rhombohedral Bi [No. 166], -1.6% biaxial strain parallel to (112̄0)
functional: mBEEF
volume: 34.0 Å³ per atom
measured: unstrained Bi (R-3m): volume 35.38 Å³/atom (diffraction)

Pt₅Ga [No. 12]
functional: DFT-PBEsol
lowest optical phonon at the zone centre (negative if imaginary): 44.58 cm⁻¹